Q: What does DFT (PBEsol) give for a two-dimensional crystal of Pt2S7SeZr2 (remark: doubtful)?
A: The electron affinity (EA) is 5.30 eV.

Q: What does DFT (PBE) give for a (11-20) thin film of ordered Cd0.5Hg0.5S (~8 Å thick ({110} of the parent cubic lattice), outermost S replaced by Se)?
A: The nearest-neighbor distance averaged over all atoms is 2.543 Å, the geometric thickness (center to center of the outermost atoms) is 7.182 Å and the distance from a substituted site to the nearest host atom in the film is 2.601 Å.

Task: estimate the PET-OMat-S (machine-learned potential) result for AsEuISr in R3m, #160.
Answer: elastic constant C44 16.92 GPa, Poisson's ratio (Hill) 0.232, polycrystalline longitudinal elastic wave velocity vl 3.082 km s⁻¹, aggregate shear-wave velocity VS 1.820 km s⁻¹ and elastic-constant Debye temperature TD 183.2 K

Q: What does DFT (PBEsol) give for the (100) GeSi3Sn2 surface in Imm2, #44 (slab thickness 8.2 Å, H-passivated)?
A: The electron affinity (EA) is 3.84 eV.

Q: What does DFT (PBE) give for the (100) CuTaZr surface in I4mm, #107 (4.3 Å thin film)?
A: The calculated band gap Eg is 0.00 eV.

Q: What does PET-OMAD-S (machine-learned potential) give for Zn7Ag in P-6m2?
A: The formation energy is -0.05 eV atom⁻¹.

Q: What does DFT (PBEsol) give for CoCu in P-6m2?
A: The electronic density of states near the Fermi level (within about 0.2 eV) is 1.052 states/eV per atom, the mean Fermi speed is 3.089 10⁵ m/s, the spin polarisation near the Fermi level is -67.16 % and the maximum spin magnetic moment on a single atom is 1.598 Bohr magnetons.

Q: What does DFT (LDA) give for SbTiO3 in R3m?
A: The electronic density of states near the Fermi level (within about 0.2 eV) is 0.722 states/eV per atom, the spin polarisation near the Fermi level is 91.13 % and the maximum spin magnetic moment on a single atom is 0.808 Bohr magnetons.

Q: What does PET-OMat-S (machine-learned potential) give for MoNi4Re in C2/m, #12 (remark: without LO-TO splitting)?
A: The highest-frequency Γ mode without LO–TO splitting is 274 cm⁻¹.

Q: What does WC give for the (110) B2 AlCo surface in Pm-3m, #221 (4.0 Å thin film)?
A: The electronic density of states near the Fermi level (within about 0.2 eV) is 1.380 states/eV per atom.

Q: What does PW91 give for Ti3SiO8 in C222 (remark: doubtful)?
A: The harmonic mean of the directional hole effective masses is 2.901 mₑ.

Q: What does DFT (PBEsol) give for Si2Zr in Cmcm, #63?
A: The average volume per atom is 16.3 Å^3/atom.
In the lab, it shows a volume of 16.71 Å³/atom (diffraction).

Task: estimate the SevenNet-0 (machine-learned potential) result for tin on the aluminum site (SnAl) in ordered Sc0.6Al0.4N in R-3m, #166 (substitution level 1/8).
Answer: substitutional energy 2.89 eV

Q: What does DFT (PBEsol) give for MoN2O2Ti in C2/m, #12?
A: The K0 is 185 GPa.

Q: What does DFT (r2SCAN) give for the (001) surface of scheelite-type YVO4 in I41/a (8.3 Å film)?
A: The electron affinity (EA) is 4.51 eV.

Q: What does DFT (PBE) give for a two-dimensional crystal of MoSeTe in P-3m1, #164 (1-layer-thick film)?
A: The calculated band gap Eg is 1.29 eV.

Q: What does DFT (r2SCAN) give for neutral antisite manganese on the strontium sublattice (MnSr) in K2NiF4-type MnO4Sr2 (28-atom simulation cell)?
A: The average nearest-neighbor outward relaxation at the defect site is -0.050 Å and the greatest distance moved by any host atom is 0.444 Å.

Task: estimate the PET-OMAD-S (machine-learned potential) result for AgTe3 in Im-3m, #229.
Answer: average volume per atom 27.4 Å^3/atom
As measured, AgTe3 (R3m) has a volume of 28.44 Å³/atom (diffraction).

Q: What does DFT (PBEsol) give for neutral antisite aluminum on the iridium sublattice (AlIr) in AlIr3 in Pm-3m, #221 (32-atom simulation cell)?
A: The electronic density of states near the Fermi level (within about 0.4 eV) is 0.915 states/eV per atom.

Q: What does rSCAN give for a two-dimensional crystal of ordered GeS1.25Se0.75 (remark: doubtful)?
A: The electron affinity (EA) is 5.72 eV.

Task: estimate the DFT (PBEsol) result for fluorine on the oxygen site (FO) (site 5 of 5) in Al2GeO7Si in Cm, #8 (doped with 7.14% fluorine) (remark: doubtful: differences from other cells or methods may come from unequal k-meshes, smearings or other settings).
Answer: maximum spin magnetic moment on a single atom 0.171 Bohr magnetons

Q: What does DFT (PBEsol) give for a neutral silver self-interstitial (Ag_{i}) in Ag3Al4 in I4/mmm, #139 (35-atom simulation cell) (remark: doubtful)?
A: The electronic density of states near the Fermi level (within about 0.4 eV) is 0.288 states/eV per atom.

Task: estimate the DFT (PBE) result for MnPtSb in F-43m, #216.
Answer: electronic density of states near the Fermi level (within about 0.2 eV) 0.304 states/eV per atom, mean Fermi speed 7.070 10⁵ m/s, spin polarisation near the Fermi level 65.65 % and maximum spin magnetic moment on a single atom 3.875 Bohr magnetons
When it is measured, the ordered moment is 4.02 μB (for Mn, XMCD sum rules).

Q: What does SevenNet-0 (machine-learned potential) give for AuCuSn2 in P-3m1, #164?
A: The formation energy is -0.12 eV atom⁻¹.